Calculated properties

Within LDA, Ga2Se2Te in R-3m is found to have a cell volume per atom of 22.6 A^3/atom. Experimentally, Ga2Se2Te (I41md) has a volume of 28.26 Å³/atom (diffraction).
Within PBE, Ti3MoRuCo in P4mm (+0.5% biaxial strain in the (001) plane) is found to have a near-Fermi-level density of states (DOS, window half-width ≈ 0.2 eV) of 0.776 states/eV per atom, a spin polarization near E_F of -6.57 %, a maximum local spin moment of 0.557 μB, an E(ε) − E(0) of 0.680 meV atom⁻¹ and an average in-plane stress (σ_xx + σ_yy)/2 (tensile > 0) of 1.787 GPa.